Computed values

Q: What does r2SCAN give for 27R-silicon carbide (biaxially strained by -1.6% in the (0001) plane) (remark: without LO-TO splitting)?
A: The highest Γ-point phonon frequency is 981 1/cm.
In experiments on unstrained SiC (3C (zinc blende), F-43m), the highest zone-centre phonon is 797.5 cm⁻¹ (292 K, FTIR reflectance).

Task: estimate the PET-OMAD-S (machine-learned potential) result for InZnTiHf in P4mm, no. 99 (biaxially strained by +2.4% in the (001) plane) (remark: without LO-TO splitting).
Answer: highest Γ-point phonon frequency 226 1/cm

Q: What does PET-OMat-S+D3(BJ) (machine-learned potential) give for BClBrI in P21/m, no. 11 (under 2 GPa) (remark: without LO-TO splitting)?
A: The highest Γ-point phonon frequency is 877 1/cm.

Task: estimate the r2SCAN result for Rb3KCl4F4 in Amm2, no. 38 (remark: without LO-TO splitting).
Answer: highest Γ-point phonon frequency 428 1/cm

Task: estimate the r2SCAN result for Ba4SSe3 in Cmmm (+2.4% biaxial strain in the (100) plane, other dimensions held) (remark: without LO-TO splitting).
Answer: highest Γ-point phonon frequency 168 1/cm

Task: estimate the r²SCAN+rVV10 result for ScGeSbTe4 in R3m, no. 160 (remark: without LO-TO splitting).
Answer: highest Γ-point phonon frequency 245 1/cm

Q: What does HSE06 give for CsCl-type rhodium aluminide (-1% uniaxial deformation along [110]) (remark: without LO-TO splitting)?
A: The highest Γ-point phonon frequency is 297 1/cm.

Task: estimate the r2SCAN result for ZrInCsF6 in C2, no. 5 (remark: doubtful: it relaxed to a cell whose proportions differ from the given one's by over 8%; without LO-TO splitting).
Answer: highest Γ-point phonon frequency 569 1/cm

Task: estimate the r2SCAN result for GaSnCsF6 in P1, no. 1 (remark: doubtful: this method may have relaxed the cell to another structure than the given one; without LO-TO splitting).
Answer: highest Γ-point phonon frequency 568 1/cm

Q: What does PBEsol give for PdCu4 in I4/m (remark: without LO-TO splitting)?
A: The highest Γ-point phonon frequency is 233 1/cm.

Task: estimate the SOGGA result for NbZr2 in P6/mmm (on the lattice of HfZr2) (remark: without LO-TO splitting).
Answer: highest Γ-point phonon frequency 158 1/cm

Q: What does MACE-MPA-0 (machine-learned potential) give for D03 Fe3Ge (+2.4% strain along the [111] axis, no transverse cell relaxation) (remark: without LO-TO splitting)?
A: The highest Γ-point phonon frequency is 239 1/cm.

Task: estimate the SevenNet-0 (machine-learned potential) result for Mo7V in P4/mmm, no. 123 (remark: without LO-TO splitting).
Answer: highest Γ-point phonon frequency 201 1/cm

Q: What does PET-OMat-S (machine-learned potential) give for SnGe13 in I-4m2, no. 119 (remark: without LO-TO splitting)?
A: The highest Γ-point phonon frequency is 272 1/cm.

Task: estimate the HSE06 result for h-Al2Ti (remark: without LO-TO splitting).
Answer: highest Γ-point phonon frequency 356 1/cm

Q: What does rVV10 give for L12 AlCu3 in Pm-3m (remark: without LO-TO splitting)?
A: The highest Γ-point phonon frequency is 283 1/cm.

Q: What does r2SCAN give for Al4SiC4 in P63mc (+1.5% biaxial strain in the (0001) plane, other dimensions held) (remark: without LO-TO splitting)?
A: The highest Γ-point phonon frequency is 909 1/cm.

Q: What does HSE06 give for Tl8PdNi3 in Pm-3m, no. 221 (remark: without LO-TO splitting)?
A: The highest Γ-point phonon frequency is 140 1/cm.

Q: What does r2SCAN give for Zn5Cd2BeS8 in R3m, no. 160 (remark: without LO-TO splitting)?
A: The highest Γ-point phonon frequency is 611 1/cm.

Task: estimate the PBEsol result for LaCsTe2 in R3m, no. 160 (remark: without LO-TO splitting).
Answer: highest Γ-point phonon frequency 141 1/cm

Q: What does PBEsol give for Zn5S4Te in R3m (remark: without LO-TO splitting)?
A: The highest Γ-point phonon frequency is 337 1/cm.

Task: estimate the PBEsol result for Bi2Mg2NaK in P4mm, no. 99 (remark: without LO-TO splitting).
Answer: highest Γ-point phonon frequency 254 1/cm

Task: estimate the EAM (force field) result for Ti3Co2Cu in P4/mmm (+3% biaxial strain in the (001) plane) (remark: without LO-TO splitting).
Answer: highest Γ-point phonon frequency 271 1/cm

Task: estimate the PET-OMAD-S+D3(BJ) (machine-learned potential) result for GaBNAs in P-6m2, no. 187 (remark: without LO-TO splitting).
Answer: highest Γ-point phonon frequency 917 1/cm

Task: estimate the PBEsol result for cubic KTO (biaxially strained by +1.5% in the (110) plane) (remark: without LO-TO splitting).
Answer: highest Γ-point phonon frequency 527 1/cm
In the lab, unstrained KTaO3 (Pm-3m) shows a highest zone-centre phonon of 546 cm⁻¹ (single crystal, 300 K, hyper-Raman scattering).

Task: estimate the optB88-vdW result for Li2BaCaSb2 in P-3m1 (remark: without LO-TO splitting).
Answer: highest Γ-point phonon frequency 375 1/cm

Task: estimate the SevenNet-l3i5 (machine-learned potential) result for AlGa3P3Sb in Cm, no. 8 (remark: without LO-TO splitting).
Answer: highest Γ-point phonon frequency 373 1/cm

Task: estimate the PBEsol result for Al3ZnZr2 in R-3m, no. 166 (remark: without LO-TO splitting).
Answer: highest Γ-point phonon frequency 471 1/cm

Q: What does optB88-vdW give for Sn2Au in R-3m, no. 166 (remark: without LO-TO splitting)?
A: The highest Γ-point phonon frequency is 96 1/cm.

Q: What does PET-MAD-S 1.6 (machine-learned potential) give for Rh3Sc2Mg2 in R-3m, no. 166 (remark: without LO-TO splitting)?
A: The highest Γ-point phonon frequency is 302 1/cm.

Q: What does r²SCAN+D3(BJ) give for NbTaHf2S4Se4 in C2/m, no. 12 (remark: without LO-TO splitting)?
A: The highest Γ-point phonon frequency is 338 1/cm.

Task: estimate the PET-MAD-S 1.6 (machine-learned potential) result for ZnHgCd2Se4 in R3m, no. 160 (remark: without LO-TO splitting).
Answer: highest Γ-point phonon frequency 218 1/cm